Formula; Symmetry; Case; measured; Theory; Remark; Result
S2Se2SnV; -; ultrathin sheet; -; DFT-PBE; -; vacuum work function 5.68 eV
Au3CuSn4; P2/m; -; -; PW91; -; DOS within ~0.2 eV of EF 0.337 states/eV per atom
Ga2NP; P3m1; -; -; r2SCAN+rVV10; doubtful: it includes the strain energy of another functional's geometry; formation energy per atom -0.35 eV/atom
Al2As3Ga; P3m1; (11-20) plane strained biaxially by +1%; -; HSE06@PBE; -; theoretical energy gap 1.71 eV
CaNb2O6; P42/mnm; (001) plane strained biaxially by -3.6%; -; PET-OMAD-S (machine-learned potential); -; "total energy per atom referenced to zero strain 31.94 meV/atom; avg. in-plane stress (+ = tension) -11.76 GPa"
spinel CdIn2O4; Fd-3m; +2.4% biaxial strain in the (001) plane; unstrained CdIn2O4 (Fd-3m): volume 13.75 Å³/atom (diffraction); DFT-PBE; -; average volume per atom 14.7 Å³ per atom
β-GaLiO2; -; -; -; DFT (LDA); -; formation energy per atom -2.32 eV/atom
Ag3Li; Cmmm; -; -; PET-MAD-S 1.6 (machine-learned potential); -; formation energy per atom -0.10 eV/atom
BiSbTe3; -; ultrathin sheet, biaxially strained in plane by +1%; -; DFT (LDA); -; "total energy per atom referenced to zero strain 1.416 meV/atom; average in-plane stress (tensile positive) 0.755 N/m"
La3Ti2N3O4; I-4m2; -; -; DFT-PBEsol; -; effective mass of electrons 0.43 mₑ
Li2RhIn; F-43m; at 5 GPa; -; DFT (LDA); -; average volume per atom 13.9 Å³ per atom
C2Rh6ScSe2; Pm; -; -; PET-OMAD-S (machine-learned potential); -; average volume per atom 13.9 Å³ per atom
Co8NbTaTi2; R3m; under uniaxial strain of +4.5% in the [11-20] direction, other dimensions fixed; -; MACE-MPA-0 (machine-learned potential); -; "total energy per atom referenced to zero strain 22.70 meV/atom; stress along the uniaxial loading direction (positive for tension) 12.27 GPa"
In3GaP4; P-43m; -2.4% uniaxial strain along [110]; -; DFT-PBEsol; without LO-TO splitting; highest Γ-point phonon frequency 334 cm^-1
O6TiZr2; C222; -; -; rigid-ion Morse (force field); -; average volume per atom 24.7 Å³ per atom
AlCr5Fe6O16; Cm; -; -; PBE+U; -; net magnetization 0.04 μB per atom
ClIInNa; R3m; at p = 2 GPa; -; DFT-PBEsol; -; theoretical energy gap 1.89 eV
w-BN; P63mc; (10-10) plane strained biaxially by +2%; "unstrained BN (wurtzite (B4), P63mc): a = 2.55, c = 4.215 Å (X-ray powder diffraction); unstrained BN (wurtzite, P63mc): density 3.48 g/cm³ (300 K)"; DFT-PBE; -; "lattice constant c 4.309 Å; ρ_calc 3.331 g/cc; average nearest-neighbour interatomic distance 1.567 Å; smallest first-neighbour distance of nitrogen 1.567 Å; maximum distance from N to its first-shell neighbors 1.617 Å; perpendicular strain ε⊥ along the (10-10) normal -0.388 %"
AlLaO3; Imma; -; AlLaO3 (perovskite, R-3c): band gap 5.6 eV; DFT-r2SCAN; -; theoretical Eg^dir 4.315 eV
Cu; Fm-3m; at p = 3 GPa; Cu (Fm-3m) at ambient pressure: volume 11.49 Å³/atom (180 K, diffraction); DFT (LDA); -; average volume per atom 10.7 Å³ per atom
O6Ru2SnSr; Fm-3m; -; -; TPSS; -; "DOS within ~0.2 eV of EF 0.360 states/eV per atom; spin polarisation of the electronic states near the Fermi level -8.82 %; maximum local spin moment 1.226 μB"
Mo2S3Se5W2; P3m1; at p = 8 GPa; -; PBE+D3(BJ); -; "lowest zone-center optical phonon frequency (negative if imaginary) 30.81 cm^-1; relative permittivity εr (electronic contribution, averaged over directions) 15.02"
As2Ba2O2Zn3; I4/mmm; -; -; DFT-r2SCAN; doubtful: it includes the strain energy of another functional's geometry; formation energy per atom -1.46 eV/atom
Cd4S6Si; Cc; -; band gap 2.75 eV (monoclinic); r2SCAN+rVV10; -; theoretical Eg^dir 2.029 eV
CoMnNi2; F-43m; -; -; DFT-PBE; -; "DOS within ~0.2 eV of EF 1.542 states/eV per atom; Fermi velocity averaged over the Fermi surface 1.410 10⁵ m/s; spin polarisation of the electronic states near the Fermi level -46.19 %; maximum local spin moment 2.982 μB"
Fe6Si6Zr; Cmmm; -; -; DFT-PBE; doubtful; "DOS within ~0.4 eV of EF 0.801 states/eV per atom; maximum local spin moment 1.394 μB"
C2GeMn6Zn; P4/mmm; under uniaxial strain of +1.5% in the [001] direction, other dimensions fixed; -; DFT (LDA); -; net magnetization 0.72 μB per atom
InO3Sc; R3c; -; -; GW (G0W0@PBE); -; theoretical Eg^dir 4.001 eV
ordered Al0.75In0.25P; P-43m; (001) plane strained biaxially by +0.5%; -; PBE+D3; -; average volume per atom 21.9 Å³ per atom
CHfSiV; R3m; -; -; DFT-PBEsol; -; net magnetization 0.09 μB per atom
YAlO3; R32; -3% uniaxial strain along [0001], other dimensions held; -; DFT (LDA); -; effective mass of electrons 0.50 mₑ
AlZr; P4/mmm; under uniaxial strain of +0.8% in the [001] direction; -; DFT (LDA); -; "DOS within ~0.2 eV of EF 0.750 states/eV per atom; Fermi velocity averaged over the Fermi surface 4.952 10⁵ m/s; total energy per atom referenced to zero strain 0.442 meV/atom; stress along the uniaxial loading direction (positive for tension) 0.897 GPa"